## Ni (space group #225)
r2SCAN meta-GGA results
elastic stiffness constant C12: 175.0 GPa
elastic stiffness constant C44: 145.6 GPa
maximum atom-resolved spin moment: 0.738 μ_B
isotropic Poisson ratio (VRH): 0.291
longitudinal sound velocity vl (polycrystalline): 6.261 km s⁻¹
S-wave velocity of the polycrystalline material: 3.401 km s⁻¹
lab value: C12 153 GPa (fcc), C44 123.5 GPa (10 MHz pulse-echo), ordered moment 0.62 μB (for Ni, neutron scattering), Poisson's ratio 0.31 (fcc), longitudinal speed of sound 5.81 km/s (298 K), transverse speed of sound 3080 m/s (fcc)

## Pb2BiTaO6 (space group #148), [11-20] axis strained uniaxially by +1%
HSE06@PBE results
calculated E_gap: 2.91 eV

## PtMoTe4 (space group #187), (0001) biaxial strain, ε = +2%
DFT-LDA results
electronic DOS in a window of about ±0.2 eV centered on the Fermi energy: 0.547 states/eV per atom

## SbGaSe2Te (space group #8), [001] axis strained uniaxially by +1.2%
PBE+D3(BJ) results
cell length a: 18.65 Å
b-axis length: 3.934 Å
c: 6.998 Å
theoretical density: 6.217 g/cm³
mean nearest-neighbour distance: 2.726 Å
smallest first-neighbour distance of gallium: 2.614 Å

## Mg3CdN2I2 (space group #35), +2.4% axial strain along [010] at fixed cross-section
PET-OMat-S (machine-learned potential) results
E_strain: 4.592 meV per atom
uniaxial stress (tension positive): 2.628 GPa

## NbS2 (space group #164)
PBE+D3(BJ) results
theoretical density: 4.782 g/cm³
mean nearest-neighbour distance: 2.467 Å
cell length a: 3.317 Å
c: 5.724 Å
avg. NN distance at the S site (3 neighbors): 2.467 Å
lab value: NbS2 (P-3m1): a = 3.42, c = 5.938 Å (film, 293 K, synchrotron powder XRD); NbS2 (phase not stated): density 4.4 g/cm³

## TlI (space group #225), (001) biaxial strain, ε = +0.5%
DFT (PBE) results
theoretical density: 6.029 g/cm³
mean nearest-neighbour distance: 3.558 Å
smallest first-neighbour distance of thallium: 3.558 Å
longest Tl bond length in the first coordination shell: 3.581 Å
strain component in the direction normal to (001): -0.135 %
lab value: unstrained TlI (Cmcm): density 7.09 g/cm³ (288 to 298 K)

## Ag6ZnTl (space group #123)
rSCAN results
remark: doubtful: it includes the strain energy of another functional's geometry
formation energy per atom: 0.05 eV per atom

## In2Ga4P5As (space group #8), [100] axis strained uniaxially by -1.2%
DFT (PBEsol) results
mh* (harmonic average over directions): 0.199 mₑ
E_strain: 1.228 meV per atom
uniaxial stress (tension positive): -1.382 GPa

## Pb2NbSnO6 (space group #123)
r2SCAN meta-GGA results
theoretical density: 8.796 g/cm³
mean nearest-neighbour distance: 2.193 Å
cell length a: 4.093 Å
c: 8.137 Å
avg. NN distance at the Nb site (6 neighbors): 2.025 Å

## Mo3ReS8 (space group #6)
DFT-LDA results
electronic DOS in a window of about ±0.4 eV centered on the Fermi energy: 0.242 states/eV per atom

## PtS2 (space group #164), (0001) biaxial strain, ε = -1%
MACE-MPA-0+D3(BJ) (machine-learned potential) results
remark: doubtful: it relaxed to a cell whose proportions differ from the given one's by over 8%; without LO-TO splitting
highest-frequency Γ mode without LO–TO splitting: 329 cm⁻¹
lab value: PtS2 (P-3m1): highest zone-centre phonon 343 cm⁻¹ (film, Raman)

## LiFe6In3Sb3 (space group #187)
SevenNet-0 (machine-learned potential) results
atomic volume: 16.9 Å³/atom

## antifluorite Li2Te
r2SCAN meta-GGA results
CBM effective mass: 0.35 mₑ

## InAuO (space group Cmme)
r2SCAN meta-GGA results
formation energy per atom: -0.35 eV per atom

## TaMoW2 (space group #47)
WC results
atomic volume: 16.1 Å³/atom

## S (space group #152)
DFT (PBE) results
remark: doubtful
atomic volume: 34.0 Å³/atom
lab value: S (Fddd): volume 26.15 Å³/atom (293 K, diffraction)

## HfCo6Ge6 (space group P6/mmm), +2% uniaxial strain along [11-20]
DFT (PBEsol) results
cell length a: 4.988 Å
c: 7.655 Å
theoretical density: 9.631 g/cm³
mean nearest-neighbour distance: 2.418 Å
smallest first-neighbour distance of germanium: 2.384 Å
longest Ge bond length in the first coordination shell: 2.631 Å

## Bi2O2Se (space group #139)
AM05 results
calculated lowest direct band-gap energy E_dir: 1.325 eV

## HfTi5N6 (space group #12), biaxially strained by +1.6% in the (010) plane, cell otherwise fixed
RPBE results
electronic DOS in a window of about ±0.4 eV centered on the Fermi energy: 0.460 states/eV per atom
E_strain: 9.531 meV per atom
average in-plane stress (tensile positive): 8.883 GPa

## Nb5N6 (space group P63/mcm), -1.5% biaxial strain in the (10-10) plane, other dimensions held
DFT (PBE) results
mean nearest-neighbour distance: 2.130 Å
smallest first-neighbour distance of nitrogen: 2.117 Å
longest N bond length in the first coordination shell: 2.192 Å

## Mg2Cd2Se3Te (space group Cm)
LAK results
CBM effective mass: 0.18 mₑ

## hexagonal-diamond Ge (space group P63/mmc), +2% uniaxial strain along [11-20]
rev-vdW-DF2 results
lowest ω_opt(Γ) (< 0 if imaginary): 47.16 cm⁻¹

## In2Al4NAs5 (space group P3m1)
PET-MAD-S 1.6 (machine-learned potential) results
atomic volume: 22.4 Å³/atom